Rb₂AgBr₇ in No. 139
functional: LDA
mean atomic volume: 32.2 Å^3/atom

PdSe in No. 186
functional: RPA@r2SCAN
energy relative to the R3̄m phase: 180.2 meV atom⁻¹

La₂Y₃LuO₉ in No. 156, uniaxial ε_[0001] = -3.6%, ε⊥ = 0
functional: AM05
calculated minimum direct energy gap: 3.969 eV

C₆Al₂Cl₁₀N₂S₄ in No. 2, +1% [001] uniaxial strain
functional: HSE06+D3
lattice parameter along the a axis: 7.197 angstrom
cell length b: 7.338 angstrom
lattice parameter c: 11.44 angstrom
D_calc: 1.913 g/cm³
mean nearest-neighbour distance: 1.758 angstrom
d_min(S–first shell): 1.543 angstrom
experimental value: C6Al2Cl10N2S4 (P-1): a = 7.202, b = 7.229, c = 11.284 Å (293 K, X-ray diffraction, on the paper's own axes)

Sc₄PbAsTe₂ in No. 10
functional: HSE06
formation energy from the elements: -1.20 eV per atom

Ba₂AgSbO₆ in No. 87
functional: PBEsol
lowest ω_opt(Γ) (< 0 if imaginary): 95.44 1/cm

ordered In₀.₂₅Al₀.₇₅P in No. 38, under biaxial strain of +1% in the (100) plane
functional: PBEsol
lowest ω_opt(Γ) (< 0 if imaginary): 67.27 1/cm
mean electronic dielectric constant ε∞: 8.952
directionally averaged long-wavelength refractive index: 2.992

Co2PdFe4 in I4mm
functional: MACE-MPA-0 (machine-learned potential)
B0: 180 GPa

Co in No. 63, in the ferromagnetic phase
functional: PBEsol
magnetic moment per atom: 1.58 μB per atom
experimental value: Co (fcc): saturation moment per atom = 1.75 μB (extrapolated from high-temperature measurements on pure Co, magnetization)

MgPtNiIn in F-43m
functional: PBEsol+DMFT
maximum long-time d-shell magnetic moment in the paramagnetic phase: 0.134 μB
largest unscreened (instantaneous) d-shell local moment: 0.925 μB
m*/m_band: 1.308

Ni5PtAl2 in I4/mmm
functional: SCAN+rVV10
DOS near EF (about ±0.2 eV): 0.487 states/eV per atom
electron spin polarization in an energy window around EF: -58.45 %
largest atomic spin magnetic moment: 0.445 μB

Rh3PO7 in R3m, on the lattice of Co3PO7
functional: HSE06
calculated E_gap: 0.00 eV

Sr₇In₃O₂ in No. 65
functional: PBEsol
mean atomic volume: 27.7 Å^3/atom

TiNbCu₄Al₂ in No. 123, under biaxial strain of -1% in the (001) plane
functional: r2SCAN
mean atomic volume: 13.6 Å^3/atom

MnAu₃Mg in No. 11
functional: PBEsol
lowest ω_opt(Γ) (< 0 if imaginary): 33.18 1/cm

Cd₂HgSSe₂ in No. 36
functional: PBEsol
mean atomic volume: 27.3 Å^3/atom

AuCuBr6 in P3
functional: r2SCAN
formation energy from the elements: -0.26 eV per atom

TaW₂Co in No. 225
functional: BEEF-vdW
remark: not the ground state
magnetic moment per atom: 0.42 μB per atom

CmSe₂ in No. 225
functional: HSE06
DOS near EF (about ±0.2 eV): 0.399 states/eV per atom
electron spin polarization in an energy window around EF: 51.77 %
largest atomic spin magnetic moment: 6.707 μB

MnSn₂ in No. 140, under biaxial strain of -1.2% in the (110) plane
functional: mBEEF
DOS near EF (about ±0.2 eV): 0.715 states/eV per atom
electron spin polarization in an energy window around EF: -41.24 %
largest atomic spin magnetic moment: 3.625 μB
experimental value: unstrained MnSn2 (I4/mcm): ordered moment = 2.33 μB (for Mn, neutron diffraction)

La3VSb5 in P63/mcm
functional: r2SCAN
calculated E_gap: 0.00 eV

TaCo₄Ge₅ in No. 123
functional: PBEsol
magnetic moment per atom: 0.20 μB per atom

Ba₃OsSb₂O₆ in No. 164
functional: PBEsol
formation energy from the elements: -1.65 eV per atom

PNO2F6 in C2/m, -1% biaxial strain in the (001) plane
functional: MACE-MPA-0+D3(BJ) (machine-learned potential)
energy difference ΔE with respect to the unstrained lattice: 0.131 meV atom⁻¹
average in-plane stress (tensile positive): -0.151 GPa

ordered Sb₂S₀.₅Se₁.₅Te in No. 160, under biaxial strain of -2% in the (0001) plane
functional: rev-vdW-DF2
harmonic average of the effective mass of holes over crystal directions: 0.530 mₑ
energy difference ΔE with respect to the unstrained lattice: 6.103 meV atom⁻¹
average in-plane stress (tensile positive): -1.742 GPa

Hg₆SSeTe₄ in No. 156
functional: SCAN
formation energy from the elements: -0.14 eV per atom

MgAl₂Nb₆C₃ in No. 8, ordered Cm structure with 33% unlike-atom pairs
functional: PET-MAD-S 1.6 (machine-learned potential)
mean atomic volume: 14.9 Å^3/atom

PdCr₂Te₄ in No. 12, at the lattice parameters of PdTi₂Te₄
functional: PBEsol
magnetic moment per atom: 0.77 μB per atom

C₃I₆ in No. 2, at the lattice parameters of C₃Br₆
functional: HSE06+D3(BJ)
conduction-band effective mass: 0.61 mₑ

IrF4 in Fdd2, at 2.5 GPa
functional: r2SCAN
distance from iridium to the furthest atom in its first coordination sphere: 2.004 angstrom
volume strain εV: -5.188 %

ZrAgGa in No. 189
functional: r2SCAN
D_calc: 8.045 g/cm³
mean nearest-neighbour distance: 2.706 angstrom
lattice parameter along the a axis: 6.793 angstrom
lattice parameter c: 4.165 angstrom
Ga-site bond length averaged over the 12 nearest neighbours: 2.965 angstrom

YSc₂SnC in No. 123
functional: HSE06
B0: 101 GPa